Measurements on CuCl (P63mc) find a volume of 21.25 Å³/atom (diffraction). MACE-MPA-0+D3(BJ) (machine-learned potential) predicts that β-CuCl has a volume of 18.8 Å³/atom.
LDA predicts that HfSSe (P3m1) has a volume of 22.0 Å³/atom.
LDA gives the lithium iron phosphide LiFeP (P4/nmm) (+1.5% [001] uniaxial strain) a volume of 12.7 Å³/atom.
PBE+D3(BJ) predicts that In3Al3N4P2 (P3m1) has a volume of 15.3 Å³/atom.
r2SCAN gives Cd4CBr4 (I4/mmm) a volume of 21.9 Å³/atom.
When CaAl2Si2 (P-3m1) is measured, the volume is 21.11 Å³/atom (diffraction). PBEsol predicts that CaAl2Si2 (P-3m1) has a volume of 20.6 Å³/atom.
PET-OMat-S (machine-learned potential) gives the hafnium vanadium oxide HfVO4 (P-4m2) a volume of 10.5 Å³/atom.
PBEsol gives the titanium niobium nitride Ti4NbN5 (C2/m) ((010) plane strained biaxially by +2%) a volume of 9.8 Å³/atom.